Simulation summary

compound & space group & case & experimental value & functional & remark & result \\
\hline
dicesium trisulfide (Cs2S3) & Cmc21 & - & - & GGA-PBE & - & formation enthalpy -0.8 eV atom⁻¹ \\
ordered WSe1.5Te0.5 & P21/m & two-dimensional (2D) nanosheet, number of layers: 2 & - & DFT-LDA & - & ionization potential (IP) 4.5 eV \\
lithium niobite (LiNbO2) & Cmcm & (11-20) biaxial strain, ε∥ = -1% & - & GGA-PBEsol & - & theoretical widest gap in the density of states around EF 2.033 eV; theoretical energy of the lowest unoccupied state relative to the highest occupied state 1.572 eV \\
PdPtS2 & Pmm2 & - & - & GGA-PBEsol & - & bulk modulus B0 130 GPa \\
ordered W0.75Mo0.25S2 & Cm & two-dimensional (2D) nanosheet, number of layers: 2 & - & HSE & doubtful & E_vac − E_CBM 3.7 eV \\
CsKAg2TiTe4 & Pma2 & - & - & PET-OMat-S+D3(BJ) (machine-learned potential) & - & formation enthalpy -0.7 eV atom⁻¹ \\
AuIn2Sn2 & Fmm2 & - & - & GGA-PBEsol & - & lowest zone-centre optic mode frequency (negative when imaginary) 30.21 cm^-1 \\
rock-salt SrTe & Fm-3m & - & - & GGA-PBEsol & - & frequency of the highest optical mode at Γ in the computed cell 130.2 cm^-1 \\
YInAl10N12 & P-1 & - & - & PET-OMat-S (machine-learned potential) & - & G_VRH 152.4 GPa; Young's modulus E in the Hill approximation 371.9 GPa; frequency of the highest optical mode at Γ in the computed cell 770.0 cm^-1; E_mix (ref. YAl5N6 and InAl5N6, both C2/m) -6.102 meV per atom; Poisson's ratio (Voigt–Reuss–Hill average) 0.220; polycrystalline longitudinal sound velocity 9.493 km s⁻¹ \\
Pt3TeSSe4 & Cm & Br_Se (site 1 of 4), sublattice concentration 1/12 & - & rev-vdW-DF2 & - & DOS near EF (about ±0.4 eV) 0.341 states/eV per atom \\
alpha-vanadium(V) oxide(0 1 0) surface & - & film 11.7 angstroms in thickness & - & GGA-PBEsol & - & ionization potential (IP) 6.7 eV \\
TiNbC2 & P4/mmm & (110) surface, 6.6 Å film & - & GGA-PBEsol & - & surface energy 1.7 J m⁻² \\
WMoS2Te2 & P-6m2 & neutral v_W, calculated in a cell of 24 atoms & - & GGA-PBE & doubtful: the moment doesn't fit the electron count, so bands are partly filled on this k-mesh & net spin magnetization integrated over the cell 1.191 μ_B; maximum spin magnetic moment on a single atom 0.143 μ_B \\
Zn2SnGeS6 & R3 & - & - & PBE0@PBE & - & theoretical electronic band gap 1.3 eV \\
Cu3Ni3SeS5 & P3m1 & - & - & GGA-PBE & doubtful: it includes the strain energy of another functional's geometry & formation enthalpy -0.2 eV atom⁻¹ \\
ordered Hf0.25Ti0.75N & C2/m & - & - & r²SCAN & - & lattice parameter along the a axis 5.296 angstrom; b-axis lattice constant 3.059 angstrom; unit cell dimension c 10.09 angstrom; theoretical density 7.803 g/cc; average nearest-neighbor distance ⟨dNN⟩ 2.149 angstrom; mean interatomic distance between hafnium and its 6 nearest neighbouring atoms 2.204 angstrom \\
InGaAlP3 & Imm2 & (010) surface, 4.0 Å film & - & HSE06@PBE & - & theoretical minimum direct energy gap 2.494 eV \\
TiNiSi & P4/nmm & - & - & revPBE & - & DOS near EF (about ±0.2 eV) 0.537 states/eV per atom \\
ordered Sn0.5Ge0.25Si0.25 & P3m1 & neutral Ge_i, 32-atom cell, chemical potentials of the pure elements & - & RPBE & doubtful: it includes the strain energy of another functional's geometry & E_f 2.3 eV \\
GeAsSe & - & neutral Ge_As in a sheet, calculated in a cell of 24 atoms & - & GGA-PBE & - & net spin magnetization integrated over the cell 1 μ_B; maximum spin magnetic moment on a single atom 0.146 μ_B \\
TiCo2Al(1 1 0) surface & P4/mmm & film 6.2 angstroms in thickness & - & GGA-PBEsol & - & work function Φ 4.7 eV \\
Ba2ZrTiO6 & Fm-3m & - & Ba2ZrTiO6 (alloy, Pm-3m): band gap 3.3 eV (diffuse reflectance) & HSE06+D3(BJ) & - & theoretical electronic band gap 3.9 eV \\
zirconium nitride (ZrN) & P63/mmc & (10-10) surface plane, film 11.0 angstroms in thickness & - & PET-OMAD-S (machine-learned potential) & - & surface energy 2.1 J m⁻² \\
ordered In0.75Al0.25N & P3m1 & Ge_Al, sublattice concentration 1/4 & - & GGA-PBE & - & lattice parameter along the a axis 3.476 angstrom; unit cell dimension c 11.37 angstrom; average nearest-neighbor distance at the 4-coordinate dopant site 2.043 angstrom; change in average atomic volume 1.149 % \\
WFeCo2P2(1 0 0) surface & Pmn21 & film 7.2 angstroms in thickness & - & MACE-MPA-0 (machine-learned potential) & - & surface energy 2.1 J m⁻² \\
MnZnPCl & R3m & two-dimensional (2D) nanosheet, thickness 1 layer & - & PBE+D3(BJ) & not the ground state; doubtful: the k-mesh, or the interpolation on it, may be too coarse & net spin moment 1.2 μ_B/atom \\
FeB-type TiSi & Pnma & (001) surface, 5.0 Å film & - & WC & - & DOS near EF (about ±0.2 eV) 1.198 states/eV per atom \\
TiWNi2(1 1 0) surface & P4/mmm & film 7.5 angstroms in thickness & - & GGA-PBEsol & - & work function Φ 4.2 eV \\
GeSi2(0 1 0) surface & Imm2 & H-capped slab of thickness 11.8 Å & - & HSE06@PBE & - & theoretical minimum direct energy gap 1.585 eV \\
ilmenite cadmium metastannate & R-3 & - & - & GGA-PBE & - & formation enthalpy -1.4 eV atom⁻¹ \\
PbS & - & sheet & - & GGA-PBEsol & - & E_vac − E_CBM 2.9 eV \\
HP3-silicon disulfide(1 1 0) surface & - & film 8.0 angstroms in thickness & - & PBE+D3(BJ) & doubtful: it includes the strain energy of another functional's geometry & surface energy 0.7 J m⁻² \\